Calculated properties

ordered Si₁.₅Ge₀.₅C (No. 5), As_Ge, 25% As by DFT-PBEsol → computed widest gap near the Fermi level 0.223 eV, computed gap between filled and empty levels 0.000 eV
titanium platinum silicide (TiPtSi) (No. 216), Ni_Pt, 1 in 8 by DFT-HSE06 → computed widest gap near the Fermi level 1.531 eV, computed gap between filled and empty levels 1.531 eV
ordered Sn₀.₅Ge₀.₅O₂ (No. 31), neutral Va_Ge, 24-atom cell by DFT-PBE → computed widest gap near the Fermi level 0.958 eV, computed gap between filled and empty levels 0.000 eV
Ga2TeSe, sheet by DFT-PBE → computed widest gap near the Fermi level 1.473 eV, computed gap between filled and empty levels 1.473 eV
cesium hexachlorostannate (No. 225) by HSE06@PBE (remark: doubtful) → computed widest gap near the Fermi level 3.871 eV; vs expt.: optical gap 3.97 eV (cubic vacancy-ordered double perovskite, powder, UV-visible reflectance/absorption)
GeSi₁₁ (No. 8) by optB88-vdW → computed widest gap near the Fermi level 0.508 eV, computed gap between filled and empty levels 0.508 eV
rubidium lanthanum sulfide (RbLaS₂) (No. 166) by AM05 → computed widest gap near the Fermi level 2.626 eV, computed gap between filled and empty levels 2.626 eV; vs expt.: RbLaS2 (R-3m): band gap 3.84 eV (doped, band edge in photoluminescence excitation)
trirutile lithium hexafluorotitanate, Bi_Ti, 1 in 4 by DFT-HSE06 → computed widest gap near the Fermi level 2.372 eV, computed gap between filled and empty levels 1.256 eV, net spin moment of the cell 1 μB, largest spin moment on one atom 0.150 μB
MoSSe (No. 2) by PBE0 → computed widest gap near the Fermi level 2.023 eV, computed gap between filled and empty levels 2.023 eV; vs expt.: MoSSe (P3m1): optical gap 1.78 eV (film, 1 layer, 0 K, photoluminescence of the neutral exciton)
Al₂Ga₂SiO₈ (No. 8) by DFT-PBE → computed widest gap near the Fermi level 3.163 eV, computed gap between filled and empty levels 3.163 eV
antifluorite magnesium silicide, Ag_Mg, 1 in 32 by r2SCAN+D4 → computed widest gap near the Fermi level 0.463 eV, computed gap between filled and empty levels 0.000 eV; vs expt.: undoped Mg2Si (antifluorite, Fm-3m): band gap 0.77 eV (0 K, indirect)
magnesium phosphide (No. 164), neutral Oᵢ, 30-atom cell by HSE06@PBE → computed widest gap near the Fermi level 1.991 eV, computed gap between filled and empty levels 1.991 eV; vs expt.: undoped Mg3P2 (Ia-3): band gap 1.6 eV (approximate value)
Zn₂Cd₂SiGeS₈ (No. 12), Al_Ge, 1 in 4 by DFT-PBE → computed widest gap near the Fermi level 0.260 eV, computed gap between filled and empty levels 0.000 eV
layered perovskite cesium antimony bromide, Sn_Sb, 1 in 4 by PBE+D3(BJ) (remark: doubtful: the moment doesn't fit the electron count, so bands are partly filled on this k-mesh) → computed widest gap near the Fermi level 1.489 eV, computed gap between filled and empty levels 0.000 eV; vs expt.: undoped Cs3Sb2Br9 (trigonal, P-3m1): optical gap 2.3 eV
MnNiTi2O6 (R3) by DFT-r2SCAN → computed widest gap near the Fermi level 1.282 eV, computed gap between filled and empty levels 1.282 eV
FeSi-type ruthenium monosilicide (No. 198) by PBE0 → computed widest gap near the Fermi level 1.705 eV, computed gap between filled and empty levels 1.705 eV; vs expt.: band gap 0.31 eV (activated resistivity)
Zn₃SSe₂ (No. 186) by DFT-PBEsol → computed widest gap near the Fermi level 1.178 eV, computed gap between filled and empty levels 1.178 eV
barium strontium tin oxide (Ba₂SrSn₃O₉) (No. 123), vanadium at the Sn position (site 1 of 2), 1 in 6 by DFT-PBEsol (remark: doubtful: the moment doesn't fit the electron count, so bands are partly filled on this k-mesh) → computed widest gap near the Fermi level 1.515 eV, computed gap between filled and empty levels 0.000 eV
zinc nickel oxide (ZnNi₃O₄) (No. 166), neutral Va_O (next to 4 Ni and 2 Zn), 32-atom cell by PBEsol+U → computed widest gap near the Fermi level 1.747 eV, computed gap between filled and empty levels 1.747 eV
ordered Mg₀.₂₅Zn₀.₇₅O (No. 156), neutral Zn_Mg, 32-atom cell by PBE+D3 → computed widest gap near the Fermi level 1.131 eV, computed gap between filled and empty levels 1.131 eV; vs expt.: Mg0.25Zn0.75O (alloy, P63mc): band gap 3.83 eV (film, optical absorption)
BCT-zinc oxide, under +3% of biaxial strain in the (001) plane by PBE+D3 → computed widest gap near the Fermi level 0.653 eV, computed gap between filled and empty levels 0.653 eV; vs expt.: unstrained ZnO (P63mc): band gap 3.44 eV (0 K, direct)
W2SSe3 (P3m1), Bi substituting for S, 1 in 4 by HSEsol (remark: doubtful: the moment doesn't fit the electron count, so bands are partly filled on this k-mesh) → computed widest gap near the Fermi level 0.974 eV, computed gap between filled and empty levels 0.000 eV, net spin moment of the cell 0.512 μB, largest spin moment on one atom 0.107 μB
Mg2SiO4 (Fd-3m) by DFT-r2SCAN → computed widest gap near the Fermi level 5.606 eV, computed gap between filled and empty levels 5.606 eV; vs expt.: Mg2SiO4 (forsterite, Pnma): band gap 8.4 eV (single crystal)
Sc5In2N7 (C2/m), neutral In-on-N antisite (site 2 of 4), 28-atom cell by DFT-PBEsol → computed widest gap near the Fermi level 0.936 eV, computed gap between filled and empty levels 0.000 eV